Computed values

[GGA-PBEsol] rock-salt LiCl (space group Fm-3m): high-frequency dielectric constant = 3.07 [measured: electronic permittivity = 2.78]